1. cadmium magnesium zinc telluride (Cd₂Mg₃ZnTe₆) (P1, No. 1): DFT (PBEsol) low-frequency dielectric constant 10
2. Mo3Nb3Pt2 (R32): DFT (PBEsol) C44 126.2 GPa, Poisson's ratio (Voigt–Reuss–Hill average) 0.327, polycrystalline longitudinal sound velocity 5.554 km/s, polycrystalline shear wave velocity 2.814 km/s, elastic-constant Debye temperature TD 372.2 K
3. Sr-Cu-Ag compound SrCu₄Ag (F4̄3m, No. 216): DFT (PBEsol) incompressibility 93 GPa
4. magnesium silicon nitride (MgSiN₂) (Cm, No. 8): DFT (LDA) formation energy -1.5 eV/atom
5. W-Ir-Ag compound W₂IrAg (Pmmm, No. 47): hybrid DFT (HSE06) (remark: doubtful: it includes the strain energy of another functional's geometry) formation energy 0.3 eV/atom
6. KRbLi2ZrTe4 (P2): hybrid DFT (HSE06) calculated VBM–CBM gap 2.3 eV
7. RbTaOBr₄ (C2, No. 5): rVV10 (remark: doubtful) harmonic mean of the directional hole effective masses 1.447 m_0
8. manganese cobalt germanide (Mn₂CoGe) (F4̄3m, No. 216): DFT (r2SCAN) (remark: doubtful: the run may have ended in a false, metastable or unconverged electronic or spin state) min. optical phonon freq. at Γ (imag. as negative) 154.3 cm⁻¹
9. RhIn2 (Fm-3m): RPA@r2SCAN formation energy -0.3 eV/atom
10. MgAsO₃ (R3̄, No. 148): DFT (r2SCAN) harmonic mean of the directional hole effective masses 2.081 m_0
11. 4H-carborundum, biaxially strained by -1.5% in the (112̄0) plane: DFT (PBEsol) (remark: without LO-TO splitting) highest phonon wavenumber at q = 0 (without LO–TO splitting) 938 cm⁻¹ [expt.: unstrained SiC (3-layer polytype, F-43m): highest zone-centre phonon 795 cm⁻¹ (Raman)]
12. ordered Sn₀.₅Ge₀.₅ (Pmna, No. 53), -1% strain applied along the [010] axis: r2SCAN+D3(BJ) atomic volume 28 Å³ per atom
13. ordered In₀.₅Ga₀.₅As₀.₇₅Sb₀.₂₅ (P3m1, No. 156), +1% biaxial (0001) strain at constant perpendicular cell length: DFT (r2SCAN) average distance from each atom to its closest neighbor 2.566 Å, shortest As–neighbor distance in the first coordination shell 2.480 Å, longest As–neighbour distance in the first coordination sphere 2.641 Å
14. B2 NiMn (Pm-3m), +3% uniaxial strain along [111]: DFT (LDA) density of states N(E) averaged over approximately EF ± 0.2 eV 0.736 states/eV per atom, mean Fermi speed 3.430 10⁵ m/s, spin polarization near the Fermi level -65.31 %, max. atomic spin moment ms 3.588 μ_B, strain energy 8.722 meV/atom, σ (uniaxial, tension positive) 7.892 GPa
15. ordered ZrSe₀.₇₅S₁.₂₅ (Cm, No. 8): rVV10 min. optical phonon freq. at Γ (imag. as negative) 62.01 cm⁻¹
16. T2-MgAl₂C₂ (P3̄m1, No. 164): PET-OMAD-S (machine-learned potential) incompressibility 138 GPa
17. NaLiBF₅ (C2/c, No. 15): vdW-DF-cx (remark: doubtful: the cell and its end members may not have kept one structure) ΔH_mix relative to Li₂BF₅ (I41/amd) and Na₂BF₅ (I41/amd) -4.245 meV/atom
18. SrMg₄AsP₇ (P1, No. 1): hybrid DFT (HSE06) (remark: doubtful: it includes the strain energy of another functional's geometry) ΔH_mix relative to Sr₅AsP₇ (Cm) and Mg₅AsP₇ (Cm) 11.81 meV/atom
19. LiZrNO (Pmmn, No. 59): TPSSh calculated minimum direct band gap 2.580 eV
20. Zn4HgSeTe4 (I-4): hybrid DFT (HSE06) calculated VBM–CBM gap 1.6 eV
21. Na₂CdGeSeS₃ (Cm, No. 8): DFT (r2SCAN) calculated VBM–CBM gap 2.5 eV
22. magnesium platinum boride (Mg₂Pt₆B) (Fm3̄m, No. 225): PET-MAD-S 1.6 (machine-learned potential) min. optical phonon freq. at Γ (imag. as negative) 75.77 cm⁻¹
23. calcium cadmium zinc selenide (CaCd₂ZnSe₄) (R3m, No. 160), pressure: 4 GPa: DFT (PBEsol) (remark: without LO-TO splitting) highest phonon wavenumber at q = 0 (without LO–TO splitting) 282 cm⁻¹
24. ErTeF (P4/nmm, No. 129): PBEsol+U density of states N(E) averaged over approximately EF ± 0.2 eV 1.554 states/eV per atom, spin polarization near the Fermi level -71.28 %, max. atomic spin moment ms 2.298 μ_B
25. KNa₄CuO₂Se (P4/mmm, No. 123), uniaxial [001] strain of +3%, laterally clamped: DFT (r2SCAN) low-frequency dielectric constant 8
26. Au-Zn compound AuZn₃ (Pm3̄m, No. 221), keeping the AuNi₃ lattice: AM05 density of states N(E) averaged over approximately EF ± 0.2 eV 0.179 states/eV per atom, mean Fermi speed 14.80 10⁵ m/s
27. Hf-Pt-Ni-Zn compound HfPtNiZn (F4̄3m, No. 216): hybrid DFT (HSE06) formation energy -0.7 eV/atom
28. ordered In₀.₈Al₀.₂As (I4̄, No. 82): r2SCAN+D3(BJ)+SOC calculated VBM–CBM gap 0.5 eV
29. HgAl₄As₄Se (R3m, No. 160): GW (G0W0 from r2SCAN) calculated minimum direct band gap 2.042 eV
30. GaAl2BP4 (R3m), +2.4% biaxial strain in the (0001) plane, other dimensions held: rev-vdW-DF2 calculated VBM–CBM gap 0.8 eV
31. LiCuGa2Se4 (I-4), +0.75% uniaxial strain along [110]: hybrid DFT (HSE06) calculated VBM–CBM gap 2.1 eV
32. W2N (P63/mmc): BLYP density of states N(E) averaged over approximately EF ± 0.2 eV 0.694 states/eV per atom